Calculated properties

(0 1 0)-oriented monoclinic Cd4SeTe4Zn surface (space group No. 8), 8.9 Å thick layer by DFT (r2SCAN) → ionization potential (IP) 5.6 eV
(1 0 1)-oriented tetragonal Br2Cl4K2Mn surface (space group No. 139), 17.0 Å thick layer by r²SCAN+rVV10 → ionization potential (IP) 6.7 eV
(0 1 0)-oriented monoclinic Br2Cl4Rb2Zr surface (space group No. 12), 3.6 Å thick layer by DFT (r2SCAN) → ionization potential (IP) 7.1 eV
Mn2ZrWO8 (space group Cmmm), (010) surface, 10.5 Å film by hybrid DFT (HSE06) (remark: not the ground state) → ionization potential (IP) 7.6 eV
(1 0 0)-oriented tetragonal As4BeSn2Zn surface (space group No. 82), 8.6 Å thick layer by DFT (LDA) → ionization potential (IP) 4.8 eV
(1 0 0)-oriented orthorhombic CdSSeZn surface (space group No. 31), 8.1 Å thick layer by hybrid DFT (HSE06) → ionization potential (IP) 6.6 eV
ordered Sb2S0.5Te2.5, neutral Te vacancy defect (site 5 of 5) in a sheet, 20-atom simulation cell by BLYP (remark: doubtful) → ionization potential (IP) 4.3 eV
monoclinic Bi2SbScTe6 (space group No. 6), ultrathin sheet, 1-layer by DFT (LDA) (remark: doubtful) → ionization potential (IP) 5.6 eV
(1 1 0)-oriented monoclinic Pb6S5Te surface (space group No. 10), 3.7 Å thick layer by r²SCAN+rVV10 → ionization potential (IP) 4.4 eV
(0 1 0)-oriented orthorhombic BeS2Zn surface (space group No. 31), 7.2 Å thick layer by DFT (LDA) → ionization potential (IP) 6.3 eV
(1 1 0)-oriented monoclinic Fe5O8 surface (space group No. 12), 4.8 Å thick layer by DFT (r2SCAN) → ionization potential (IP) 5.7 eV
ScBi4SbTe9 (space group Cm), sheet, 1 layer by DFT (LDA) (remark: doubtful) → ionization potential (IP) 5.5 eV
(1 0 0)-oriented orthorhombic AuRbSe surface (space group No. 63), 10.1 Å thick layer by DFT (PBEsol) → ionization potential (IP) 4.2 eV
(11-20)-oriented rhombohedral Cs2HgK2Sb2 surface (space group No. 166), 15.2 Å thick layer by TM → ionization potential (IP) 2.8 eV
SrMn2F6 (space group C2/m), (010) surface, 8.1 Å film by hybrid DFT (HSE06) (remark: not the ground state) → ionization potential (IP) 6.2 eV
(1 0 0)-oriented tetragonal CsO4OsRb surface (space group No. 82), 6.6 Å thick layer by DFT (PBEsol) → ionization potential (IP) 3.7 eV
Ca2CrNbO6 (space group P21/c), (010) surface, 5.5 Å film by HSE12 (remark: not the ground state) → ionization potential (IP) 5.9 eV
Cs2AgGaCl6 (space group Fm-3m), (110) surface, 10.8 Å film by hybrid DFT (HSE06) → ionization potential (IP) 7.3 eV
SrMgGe (space group Pnma), (100) surface, 7.8 Å film by DFT (r2SCAN) → ionization potential (IP) 3.4 eV
HfTiSnS6 (space group Cm), sheet, 1 layer by r²SCAN+D3(BJ) → ionization potential (IP) 6.7 eV
hexagonal Te2W (space group No. 187), ultrathin sheet, 1-layer by rev-vdW-DF2 → ionization potential (IP) 4.8 eV
(11-20)-oriented rhombohedral AlAs3Ga4N2 surface (space group No. 160), 3.7 Å thick layer by DFT (r2SCAN) → ionization potential (IP) 5.7 eV
(1 0 0)-oriented orthorhombic Na2PdSe2 surface (space group No. 36), 7.4 Å thick layer by DFT (LDA) → ionization potential (IP) 4.0 eV
CaAuBiSe3 (space group P21/m), (001) surface, 9.5 Å film by DFT (r2SCAN) → ionization potential (IP) 5.4 eV
(11-20)-oriented rhombohedral HRbS surface (space group No. 160), 10.3 Å thick layer by optB86b-vdW → ionization potential (IP) 4.8 eV
YAlCO (space group R-3m), (11-20) surface, 6.9 Å film by hybrid DFT (HSE06) → ionization potential (IP) 3.8 eV
(1 0 0)-oriented monoclinic RuSeTe surface (space group No. 14), 12.3 Å thick layer by LAK → ionization potential (IP) 4.8 eV
(0 0 1)-oriented tetragonal Al2MoO6 surface (space group No. 136), 8.6 Å thick layer by DFT (PBEsol) → ionization potential (IP) 5.3 eV
(1 1 0)-oriented post-perovskite CaO3Sn surface, 6.0 Å thick layer by mBEEF → ionization potential (IP) 5.5 eV; vs observed: CaO3Sn (Pnma): ionisation energy = 8.305 eV (film, 12 nm, in situ UPS)
Sn4GeS5Se5, neutral S vacancy (site 2 of 5) in a sheet, 30-atom cell by HSEsol (remark: doubtful) → ionization potential (IP) 6.6 eV
RaF2 (space group Fm-3m), (110) surface, 11.2 Å film by DFT (PBEsol) → ionization potential (IP) 6.2 eV
ScSe2, ultrathin sheet by HISS → ionization potential (IP) 7.1 eV